DFT results

ordered HfSn0.5Ge0.5O4 in Pm, monoclinic, nitrogen dopant on an oxygen site (site 5 of 8), 1 in 16 | HSE | calculated largest E_g near the Fermi energy 2.410 eV | calculated occupied-unoccupied gap 2.410 eV | net μ_spin per cell 1 Bohr magnetons | largest local magnetic moment (spin contribution) 0.554 Bohr magnetons
Ni6Cu7Al in Amm2, Au substituting for Ni (site 6 of 6), 16.7% Au | r²SCAN | density of states within about 0.4 eV of the Fermi energy 0.730 states/eV per atom | near-E_F spin polarization -44.00 % | largest local magnetic moment (spin contribution) 0.602 Bohr magnetons
Mg3Y3AuAgCu in P3, trigonal, neutral silver interstitial, 27-atom cell, from the pure elements | MACE-MPA-0 (machine-learned potential) | energy of formation 1.20 eV
ordered Na0.25Li0.75O in C2/m, monoclinic | GGA-PBEsol (remark: doubtful) | direction-averaged hole mass m_h (harmonic mean) 2.873 m_0
Pt2PdSi4 in R-3m, rhombohedral, neutral silicon interstitial, 28-atom cell, from the pure elements | r²SCAN | energy of formation 1.11 eV
ZrTi2Nb6 in C2/m, monoclinic | HSE12s+SOC | density of states within about 0.2 eV of the Fermi energy 1.241 states/eV per atom
BaY2Ag3 in P4/mmm, tetragonal, (110) surface plane, 5.2 Å film | LDA | work function Φ 2.26 eV
IrRh2Ni5 in I4/mmm | r²SCAN | formation energy per atom 0.03 eV per atom
Nb2V3Ru in Cmmm, orthorhombic | PET-OMAD-S (machine-learned potential) | formation energy per atom -0.13 eV per atom
Nb2W2SeTe7 in P3m1 | rMS-RPBEl | density of states within about 0.4 eV of the Fermi energy 0.505 states/eV per atom
SrGa2Te4 in Cccm, orthorhombic | HSE | calculated bandgap energy 1.19 eV; vs measured: SrGa2Te4 (I4/mcm): band gap 0.93 eV (powder, 295 K, diffuse reflectance)
TiMnCoGa in F-43m | PBEsol+DMFT | highest long-lived on-site d-electron moment in the paramagnetic (PM) phase 1.851 Bohr magnetons | maximum instantaneous local moment of a d shell 2.544 Bohr magnetons
KIrSe2 in R-3m, rhombohedral, (11-20) surface plane, 11.6 Å film | r²SCAN | surface energy per unit area 0.81 J/m²
Al7P3AsSb3 in R3m, N substituting for P (site 2 of 3), 1 in 9 | PET-OMat-S (machine-learned potential) | energy of substitution 0.73 eV
rhombohedral barium bismuth oxide, yttrium dopant on a bismuth site (site 1 of 2), 1 in 6 | GGA-PBEsol | energy of substitution -6.22 eV
Y2AuZn7 in C222, Al substituting for Zn (site 2 of 5), 1 in 21 | r²SCAN (remark: doubtful: the k-mesh, or the interpolation on it, may be too coarse) | unit-cell edge length a 5.740 Å | lattice constant b 5.757 Å | c-axis length 10.91 Å | ⟨d_NN⟩ (dopant site, 8-fold coordination) 2.701 Å
Hf6In2N in P-3m1, trigonal | rVV10 | atomic volume 20.0 A^3/atom
CaSiN2 in I-42d, (110) surface, 3.7 Å film | HSE | ionisation energy 4.81 eV
fcc nickel, (110) surface plane, 12.2 Å film | GGA-PBEsol | nearest-neighbor distance averaged over all atoms 2.398 Å | geometric slab thickness excluding atomic radii 10.83 Å | shortest interatomic distance d_min 2.362 Å
In3Se4 in R-3m, rhombohedral, silver dopant on an indium site (3-fold site), 1 in 12 | BEEF-vdW | density of states within about 0.4 eV of the Fermi energy 0.199 states/eV per atom
Bi2Se3O10 in C2/c, monoclinic, magnesium dopant on a bismuth site, 1 in 4 | GGA-PBEsol | calculated largest E_g near the Fermi energy 3.343 eV | calculated occupied-unoccupied gap 0.053 eV
Mo2Ru3Ni in P-6m2, hexagonal, (11-20) surface plane, 5.4 Å film | r²SCAN (remark: doubtful) | work function Φ 4.22 eV
NiAu3 in P4/mmm, tetragonal, (110) surface plane, 4.1 Å film | HSE03 (remark: doubtful) | work function Φ 5.16 eV
Ba6ZrO8 in I4/mmm | HSE12 | calculated largest E_g near the Fermi energy 4.402 eV | calculated occupied-unoccupied gap 4.402 eV
LaAgInGa in F-43m, (110) surface, 10.0 Å film | GGA-PBEsol | work function Φ 3.69 eV
Sc2CoAs in Amm2 | r²SCAN | density of states within about 0.4 eV of the Fermi energy 0.686 states/eV per atom
BaLaAu4 in P6/mmm, hexagonal, (11-20) surface plane, 4.8 Å film | r²SCAN | work function Φ 3.84 eV
CrPd12Sn3 in P4/mmm, tetragonal | BEEF-vdW | density of states within about 0.4 eV of the Fermi energy 0.662 states/eV per atom | near-E_F spin polarization 32.57 % | largest local magnetic moment (spin contribution) 3.209 Bohr magnetons
YbCuAs2 in P4/nmm, tetragonal, (100) surface plane, 7.8 Å film | GGA-PBEsol | work function Φ 4.16 eV
Fe3Co2Ni7 in C2, (001) surface, 18.1 Å film | BEEF-vdW (remark: doubtful) | near-E_F spin polarization -59.65 %
FeCo5Ga4 in P4/mmm, tetragonal, (110) surface plane, 8.0 Å film | HSE (remark: doubtful) | work function Φ 4.52 eV
In4AlGaAs4Sb2 in C2/m, monoclinic | PET-OMAD-S (machine-learned potential) | arithmetic mean of the Voigt and Reuss shear moduli 23.54 GPa | polycrystalline Young's modulus (Hill) 62.78 GPa | Γ-point frequency of the computational cell's topmost phonon branch 223.4 cm-1 | mixing enthalpy with respect to P-3m1 In2AlAs2Sb and P-3m1 In2GaAs2Sb -1.019 meV atom⁻¹ | isotropic Poisson ratio (VRH) 0.334 | speed of sound (longitudinal, polycrystalline) 3.750 km s⁻¹